Compound, Symmetry, System, Theory, Remark, Result, observed
the gas-phase dissociative ionization e⁻ + Ti(vinyl)Cl3 → TiCl3⁺ + C2H3 + 2 e⁻, -, -, B2GP-PLYP-D3(BJ)//ωB97X-D3(BJ), not checked against measurements, minimum energy thermochemically required for the reaction at 0 K 11.49 eV, -
dissociative electron capture by gaseous CF3CH=CHF to yield CF3CHCH and F⁻, -, "parent molecule: (E)-1,3,3,3-tetrafluoropropene", B2GP-PLYP-D3(BJ)//ωB97X-D3(BJ), not checked against measurements, minimum energy thermochemically required for the reaction at 0 K 1.92 eV, -
clean (110) face of TiO2 in the rutile structure, -, "Mo atom (in ClMoO2; bonded to 2 O and Cl, and to 3 O of the surface) of the adsorbed product of the step MoO2Cl2 → MoO2Cl* + Cl*, areal coverage of 0.87 per square nanometer", HSE06 ΔSCF on r2SCAN+rVV10 geometries, "its lab check passed, but had no case like this; its calibration, in a metal, may not carry over; the product may have lower forms; less sure, as electrons probably drifted into a level that the hole pulls down; functionals disagree widely; less sure for a transition metal in a compound", "Mo 3d5/2 core ionization energy (relative to the vacuum level of the surface with no adsorbate, calibrated using one experimental peak) 239.18 eV", -
PtHg4, Im-3m, r2SCAN structure, HSE06, -, average Fermi velocity 7.37 ×10⁵ m/s, -
amorphous Al2O3 with 7.2×10¹⁴ OH/cm², -, "reaction OH* + Hthd → thd* + H2O (Hthd = 2,2,6,6-tetramethyl-3,5-heptanedione (enol)), A = 2.22 nm², P = 10 Pa", transition-state theory on rev-vdW-DF2//r2SCAN+rVV10, not checked against measurements; one patch of a glass that a learned potential made; the slab has a lower form, −k_B d ln k_des/d(1/T) of the gaseous product at 250 °C 0.55 eV; decadic logarithm of the rate constant for release of the gaseous product from the surface in s⁻¹ at 250 °C 11.5, -
"hydroxylated monoclinic ZrO2(-111), with 4.5 bridging OH per nm²", -, "reaction [C4H11O3P]* + Ru(tmm)(CO)3 → [C4H11O3P]Ru(tmm)(CO)2* + CO (Ru(tmm)(CO)3 = tricarbonyl(trimethylenemethane)ruthenium) at a full inhibitor layer of butylphosphonic acid (bound by BuPO3H2 + OH* → PC4H10O3* + H2O; 4.5 per nm²), less one molecule per cell,, 1.33 nm² cell, gas at 10 Pa", transition-state theory on rev-vdW-DF2//r2SCAN+rVV10, "not checked against measurements; from a constrained structure, not a true saddle; the reference layer relaxed to a lower form; with estimated vibrations", "log10(net TOF / s⁻¹) at 150 °C, without competing reactions -24.6; log10(net TOF / s⁻¹) at 250 °C, without competing reactions -20.0; log10(net TOF / s⁻¹) at 350 °C, without competing reactions -16.9", -
zinc blende ZnO with Na on 16.7% of the cation sites and Al on 16.7% of the cation sites, -, "stress-free, one quasi-random Zn32Na8Al8O48 cell", r2SCAN+rVV10, the same calculation in HSE06 missed its lab check, calculated band-gap energy (counting any defect levels) 1.4 eV, -
interstitial H near the interface of pseudomorphic Si0.75Ge0.25 on Si(001), -, "6.8 Å into the Si from interface 1, bonded to 2 Si at charge +1, bonded to 1 Si at charge -1", HSE06, one site in one model, "net spin moment of the cell at charge 0 1 μB; shortest bond length of the H atom, to Si, charge state 0 1.623 Å; net atomic charge on the H atom from IAO population analysis, charge state 0 -0.11 e; largest atomic Hirshfeld spin population, on Si, charge state 0 0.17 μB", -
CTa, "Fm-3m, #225", "solute Ag atoms, chemical potentials bounded by the elemental phases or spontaneous vacancy formation, competing compounds not considered", PBEsol on r2SCAN geometries, the same calculation in r2SCAN missed its lab check, "equilibrium activation energy Q for diffusion via Ta vacancies in the Ta-rich limit, measured from its lowest-energy site 7.89 eV; equilibrium activation energy for diffusion by the C vacancy mechanism, relative to its most stable site (Ta-rich limit) 3.57 eV; equilibrium activation energy for diffusion by the Ta vacancy mechanism, relative to its most stable site (C-rich limit) 7.46 eV; equilibrium activation energy Q for diffusion via C vacancies in the C-rich limit, measured from its lowest-energy site 4.86 eV", -
Ti(NH)F4* → TiF4* + NH* on N/Ti-terminated TiN(100), -, -, rev-vdW-DF2, "the barrier may be too low, as DFT didn't follow the whole path", length of the breaking Ti-N bond in the transition state 3.04 Å; modulus of the imaginary harmonic frequency of the transition structure on a rigid slab 110 1/cm; net atomic Bader charges summed over the adsorbate in the transition state -1.52 e; zero-point energy correction to the forward activation energy -0.02 eV, -
"Si(100)-(2×1), with one F on each dimer atom", -, "etch step (*Si)2(*SiF)Si• + CF3I(g) → (*Si)2(*SiF)SiI + CF3(g) (the dangling bond taking I from CF3I), 1.18 nm² cell", r2SCAN+rVV10, -, zero-point correction ΔE_ZPE to the energy of reaction from isolated reactants to isolated products -0.02 eV, -
GaMe3 adsorbed on bare β-Si3N4(0001), -, "coverage 0.67 per nm², reacted: split into Ga (on N) and 3 × CH3 (on Si), 3 Ga-C bonds opened", r2SCAN+rVV10, "the surface is metastable, as it has a lower form", QTAIM net charge on the adsorbate's original atoms -0.51 e; E_vac(after adsorption) − E_vac(before adsorption) -0.53 eV, -
SiO2/Si0.75Ge0.25(001) strained to Si, -, "Ge vacancy (charge 0; 0.5 Å into the Si0.75Ge0.25 from the interface; nearest its centre are O at 1.5 Å, Si at 2.2 Å and Ge at 2.4 Å) in a stack", PBEsol on HSE06 geometries, atoms' shifts narrowly missed their lab check; one small model of the interface; the alloy is an ordered stand-in; atoms move off their sites, defect-induced initial-state ΔE_B(O 1s) for one atom at a distance of 1.5 Å from the defect center 0.26 eV; defect-induced initial-state ΔE_B(Si 2p) for one atom at a distance of 2.2 Å from the defect center 0.47 eV; defect-induced initial-state ΔE_B(Ge 2p) for one atom at a distance of 2.4 Å from the defect center 0.15 eV; defect-induced initial-state ΔE_B(Si 2p) for one atom at a distance of 2.4 Å from the defect center 0.22 eV; defect-induced initial-state ΔE_B(Si 2p) for one atom at a distance of 2.5 Å from the defect center 0.08 eV; defect-induced initial-state ΔE_B(O 1s) for one atom at a distance of 2.9 Å from the defect center -0.03 eV, -
an isolated pair of neutral Cl and Sc atoms, -, "lowest electronic state found, relative to the separate atoms", scalar-relativistic r2SCAN, not checked against measurements, E_int at R = 1 Å 77.99 eV; E_int at R = 1.1 Å 51.83 eV; E_int at R = 1.2 Å 35.04 eV; E_int at R = 1.3 Å 22.20 eV; E_int at R = 1.4 Å 13.34 eV; E_int at R = 1.5 Å 7.140 eV, -
Au, "Fm-3m, #225", "H–vacancy complex, nearest neighbors of H: 3 Au", r2SCAN+rVV10 on rescaled r2SCAN geometries, -, "binding energy of interstitial hydrogen to the vacancy excluding ZPE (positive for attraction) 0.35 eV; zero-point-corrected vacancy binding energy E_bind of interstitial H (ZPE from r2SCAN, positive when binding is favorable) 0.33 eV", -
RhV, "P4/mmm, #123", -, r²SCAN, the lattice has imaginary phonons at 295 K in one or more functionals, a-axis length 2.718 Å; cell parameter along the c axis 3.628 Å, "a = 2.749, c = 3.595 Å (diffraction)"
adsorbate-free Cu (111) facet, -, "N atom (bonded to N and 2 C, and to Cu of the surface) of intact adsorbed Me2NNH2, areal coverage of 1.14 per square nanometer", RPBE ΔSCF on r2SCAN+rVV10 geometries, "its lab check passed, but had no case like this; the hole is probably overscreened in this small cell", N 1s core-level binding energy relative to E_F (calibrated against one experimental peak) 401.10 eV, -
reaction of H3PO4 with the arsenic-doped oxide model cluster SiF3-OAs(OH)2 in water that breaks the Si–O bond, -, "3 additional explicit H₂O, etchant at 1 mol L⁻¹, associative reaction path", ωB97M-V/SMD//B3LYP-D4, this method missed its lab check, "Gibbs free energy of the reactant complex relative to the separated reactants at 25 °C 15.0 kJ/mol; Gibbs free energy of the first transition state (Si-O bond formation) relative to the separated reactants at 25 °C 26.6 kJ/mol; ΔG for forming the first intermediate, an adduct, from the separate reactants at 25 °C 15.6 kJ/mol; relative free energy of TS2 at 25 °C (Si-O bond formation, separated reactants taken as zero) 39.7 kJ/mol; ΔG of the second intermediate vs. separated reactants (adduct, 25 °C) 25.3 kJ/mol; Gibbs free energy of the third intermediate (adduct) relative to the separated reactants at 25 °C 18.0 kJ/mol", -
β-Ga2O3, C2/m, "C on O's site next to N on O's site, charge -1, at a 3-fold site of O, C1 but nearly Cs symmetry, local vibrational mode: the highest of 2", PBEsol at r2SCAN's lattice, "its lab check passed, but had no case like this; may lie within the host's longitudinal optical band", harmonic vibrational frequency 809 1/cm, -
the gas-phase reaction BMe2(OEt) → BMe(OEt) + Me, -, -, ωB97M(2)//PBE0-D3(BJ), not checked against measurements, enthalpy of bond dissociation at 298 K 432.8 kJ/mol, -
gas-phase reaction WOBr3 → WOBr2 + Br, -, -, optB88-vdW//PBE0-D3(BJ), not checked against measurements; a ground state's spin is unsure, molar enthalpy of reaction at 298 K 321.0 kJ/mol, -
bcc Nb, -, "Co-vacancy complex (Co_Nb–V_Nb), in the lowest-energy configuration along its migration path", RPBE, the same calculation in PBEsol missed its lab check, lowest principal elastic dipole moment (positive sign: defect expands the lattice) -17.1 eV; intermediate principal elastic dipole component (sign convention: positive = expansive) -17.1 eV; largest eigenvalue of the defect force-dipole tensor (positive when the defect expands the lattice) -15.4 eV, -
BaPb, "Cmcm, #63", "geometry optimized at the r²SCAN level, axis convention c < a < b", r2SCAN + Boltzmann transport with a constant mean free path, this method missed its lab check; so anisotropic that a polycrystal's value can lie far from the mean, n_H(295 K) from the magnitude of the mean Hall coefficient 0.259 ×10²² cm⁻³; carrier Hall mobility normalised to a mean free path of 1 nm at 295 K 3.99 cm2/V·s, -
amorphous InGaZnO4 with a low mass density of 5.24 g cm⁻³, -, "In atom (neighbours O at 2.03, 2.09, 2.16, 2.20 and 2.29 Å; nearest metal Ga at 2.95 Å), quenched, defect-free, sample ID 7", LAK ΔSCF on r2SCAN geometries, not checked against measurements; a learned potential made the glass, XPS chemical shift ΔE_b of the In 3d level relative to its mean in the defect-free film 0.01 eV, -
Al8Mo3, "C2/m, #12", "O interstitial (O_i), β = 101°", r²SCAN, -, relaxation volume V_rel calculated with a supercell of 220 lattice sites 5.8 Å^3; separation between the defect atom and its nearest Al neighbour 1.92 Å, -
bare C54-phase TiSi2(001), -, "reaction Mo(C6H6)2 → C12H11Mo* + H* (by C-H scission), lateral cell area: 1.57 nm²", rev-vdW-DF2//r2SCAN+rVV10, r2SCAN+rVV10 missed its lab check on barriers; a structure isn't fully relaxed; the saddle may be that of another motion; the slab has a lower form, TS energy relative to separated reactants 0.59 eV, -
reaction of the H2PO4⁻ anion with SiF3–OSi(OH)3 (model compound for SiO2) that cleaves the Si–O linkage in water, -, "3 additional explicit H₂O, etchant at 1 mol L⁻¹, associative reaction path", PBE0-D3(BJ)/SMD//B3LYP-D4, this method missed its lab check, Gibbs free energy change from the separated reactants to the fourth intermediate (an adduct) at 25 °C -1.3 kJ/mol; ΔG of TS5 (Si–O cleavage) vs. separated reactants at 25 °C 12.9 kJ/mol; free energy of the product complex with respect to the isolated reactants at 25 °C -19.4 kJ/mol, -
SiH3(NMe2) adsorbed on a free sheet of graphene, -, "intact molecule, surface coverage 0.77 nm^-2", r2SCAN+rVV10, -, net charge of the adsorbed species by Bader partitioning 0.01 e; work function shift upon adsorption -0.03 eV, -
gas-phase ion-pair formation e⁻ + Zr(NEt2) → Zr⁻ + NEt2⁺ (rearranged) + e⁻, -, -, ωB97M-V//ωB97X-D3(BJ), not checked against measurements; a ground state's spin is unsure; an atom's spin-orbit lowering may be too small, minimum energy thermochemically required for the reaction at 0 K 8.17 eV, -
a-InGaZnO (In:Ga:Zn = 1:1:2), -, "O atom (bonded to 2 Ga and 1 Zn at 1.82 to 2.03 Å), quenched, defect-free, sample ID 5", HSE06 on r2SCAN geometries, such values missed their lab check; a learned potential made the glass, nuclear quadrupole coupling constant C_Q of ¹⁷O 5.54 MHz, -
a-InGaZnO (In:Ga:Zn = 2:1:2), -, "O atom (bonded to 3 Zn; 3.18 Å from the defect) at interstitial H (charge -1; as H on metal; nearest metals In at 1.9 Å, In at 2.0 Å, Zn at 3.1 Å, Zn at 3.2 Å and In at 3.3 Å)", r²SCAN, "not checked against measurements; a learned potential made the glass; the structure isn't a minimum in HSE06; usually not the lowest form at this charge; without the cell's charged background, about 0.2 eV higher per unit of positive charge; with the core hole its sign may differ", initial-state oxygen 1s core-electron binding energy minus its mean value in the film without defects -0.38 eV; defect-induced initial-state shift in the O 1s binding energy of the same atom 0.00 eV, -
amorphous Ga-Zn-O with Ga:Zn = 1:5, -, "H atom (of a hydroxyl; nearest O at 0.985 and 1.79 Å; its O has Ga at 1.92 Å (which has 4 O), Zn at 2.01 Å (4 O)) at interstitial H (charge -1; as a hydroxyl; nearest metals Ga at 2.4 Å, Zn at 2.5 Å, Zn at 2.5 Å, Zn at 2.6 Å and Zn at 3.0 Å)", HSE06 on r2SCAN geometries, "such values missed their lab check, which had only other elements; a learned potential made the glass; it may ionize in a larger cell; metals trap two of the electrons, and in HSE06 such forms are almost never as stable as charge +1; includes a lasting rearrangement of the glass", C_Q (e²qQ/h) of ²H 0.231 MHz; asymmetry parameter η of the electric field gradient tensor 0.03, -